{"formula": "V2OF5", "sg": "P32", "xc": "DFT-r2SCAN", "largest spin moment on one atom [μB]": 1.760}
{"formula": "nickel orthotellurate", "sg": "R3", "case": "+2% biaxial strain in the (0001) plane, other dimensions held", "xc": "DFT-PBEsol", "largest spin moment on one atom [μB]": 1.477, "energy relative to the unstrained cell [meV/atom]": 10.33, "mean in-plane stress, positive in tension [GPa]": 8.148, "experimental value": "unstrained Ni3TeO6 (R3): ordered moment 1.93 μB (for Ni, 1.5 K, neutron powder diffraction)"}
{"formula": "bismuth iron indium oxide (Bi2FeInO6)", "sg": "R3", "xc": "LDA+U", "largest spin moment on one atom [μB]": 4.134}
{"formula": "lead ruthenium oxide (PbRuO3)", "sg": "Pm-3m", "xc": "DFT-HSE06", "largest spin moment on one atom [μB]": 1.359}
{"formula": "Na3Fe3TiO8", "sg": "P2/m", "xc": "DFT-r2SCAN", "largest spin moment on one atom [μB]": 4.110}
{"formula": "barium lutetium vanadium oxide (Ba3LuV4O12)", "sg": "R-3m", "xc": "DFT-r2SCAN", "largest spin moment on one atom [μB]": 1.600}
{"formula": "Na2ZnMnF7", "sg": "Imma", "xc": "DFT-r2SCAN", "largest spin moment on one atom [μB]": 3.750}
{"formula": "nickel(II) oxide", "sg": "R-3m", "case": "+1.5% uniaxial strain along [11-20]", "xc": "DFT-PBEsol", "largest spin moment on one atom [μB]": 1.266, "energy relative to the unstrained cell [meV/atom]": 1.098, "uniaxial stress, positive in tension [GPa]": 2.633, "experimental value": "unstrained NiO (R-3m): ordered moment 1.94 μB (for Ni, 2 K, neutron powder diffraction)"}
{"formula": "copper cobalt oxide (Cu6CoO4)", "sg": "P42/nmc", "xc": "PBE+U", "largest spin moment on one atom [μB]": 2.650}
{"formula": "Ce2YScO6", "sg": "P3m1", "case": "at 2 GPa", "xc": "LAK", "largest spin moment on one atom [μB]": 0.988}
{"formula": "strontium vanadium oxide (SrV4O11)", "sg": "R-3m", "xc": "DFT-r2SCAN", "largest spin moment on one atom [μB]": 0.000}
{"formula": "lithium cobalt titanium oxide (Li2CoTiO4)", "sg": "C2/m", "xc": "DFT-PBE", "largest spin moment on one atom [μB]": 2.468}
{"formula": "CeLaTe6", "case": "sheet, +1% biaxial strain in its plane", "xc": "DFT-PBEsol", "largest spin moment on one atom [μB]": 0.555, "energy relative to the unstrained cell [meV/atom]": 2.751, "mean in-plane stress, positive in tension [N/m]": 1.928}
{"formula": "cobalt zinc telluride (CoZnTe2)", "sg": "P-4m2", "xc": "B3LYP", "largest spin moment on one atom [μB]": 2.244}
{"formula": "sodium manganese oxide (Na5MnO4)", "sg": "Pmn21", "case": "spins ferromagnetic", "xc": "PW91", "largest spin moment on one atom [μB]": 3.334}
{"formula": "AgMnAsS3", "sg": "Cc", "xc": "DFT-PBE", "remark": "not the ground state", "largest spin moment on one atom [μB]": 4.211}
{"formula": "rhombohedral lanthanum orthoferrite", "xc": "HSEsol", "largest spin moment on one atom [μB]": 4.017, "experimental value": "LaFeO3 (orthorhombic perovskite, Pnma): ordered moment 4.6 μB (for Fe)"}
{"formula": "Gd-Ru-Al compound GdRuAl3", "sg": "Pm-3m", "xc": "PBE+U", "largest spin moment on one atom [μB]": 6.930}
{"formula": "potassium cobalt nickel fluoride (K2CoNiF6)", "sg": "Fm-3m", "xc": "PBE+U", "largest spin moment on one atom [μB]": 2.770}
{"formula": "rubidium potassium vanadium oxide (RbK2V3O8)", "sg": "P-3m1", "xc": "PBE+U", "largest spin moment on one atom [μB]": 1.830}
{"formula": "gadolinium nickel boride (GdNi2B2)", "sg": "C2/c", "xc": "PBE+U", "largest spin moment on one atom [μB]": 6.900}
{"formula": "magnesium cobalt oxide (MgCoO2)", "sg": "P3m1", "xc": "DFT-PBEsol", "largest spin moment on one atom [μB]": 2.518}
{"formula": "Li3NiB3O7", "sg": "P-1", "xc": "PBE+U", "largest spin moment on one atom [μB]": 1.790}
{"formula": "indium manganese chloride (InMnCl3)", "sg": "R3m", "xc": "DFT-PBE", "remark": "not the ground state", "largest spin moment on one atom [μB]": 4.250}